Calculated properties

| Crystal | Space group | Functional | Result | lab value |
|---|---|---|---|---|
| δ-cesium lead iodide | Pnma | PBE+D3 | calculated smallest direct band-gap energy E<sub>g</sub>,dir 2.52 eV | - |
| Ni2TiIn | Fm-3m | PET-OMATPES (a learned potential that was trained on r2SCAN), at its own relaxed structure and not DFT's | E<sub>form</sub> -0.4 eV/atom | formation enthalpy -114 kJ/mol (298 K, direct reaction calorimetry) |
| cubic spinel cadmium chromite | - | revPBE+D3 | calculated E<sub>g</sub> 1.4 eV | - |
| triclinic Ta<sub>2</sub>Tl<sub>4</sub>S<sub>11</sub> | P-1 | BEEF-vdW | unit-cell parameter a 8.399 Å; unit-cell edge length b 9.209 Å; c-axis length 13.654 Å; α 71.58 °; lattice angle β 88.87 °; unit cell angle ∠(a, b) 84.75 ° | - |
| alpha-manganese molybdate | - | vdW-DF-cx | unit-cell parameter a 10.421 Å; unit-cell edge length b 9.415 Å; c-axis length 7.123 Å; lattice angle β 107.13 ° | a = 10.469, b = 9.516, c = 7.143 Å (single crystal, single-crystal X-ray diffraction, on the paper's own axes) |
| K2Zn(CN)4 | Fd-3m | revPBE+D3 | compression modulus 15 GPa | - |
| antifluorite sodium selenide | - | r²SCAN | unit-cell parameter a 6.781 Å | a = 6.81 Å (fluorite, X-ray diffraction) |
| pseudo-hollandite Cr<sub>5</sub>TlSe<sub>8</sub> | - | SCAN | unit-cell parameter a 18.934 Å; unit-cell edge length b 3.657 Å; c-axis length 9.027 Å; lattice angle β 105.43 ° | a = 18.699, b = 3.594, c = 8.942 Å (diffraction, on the paper's own axes) |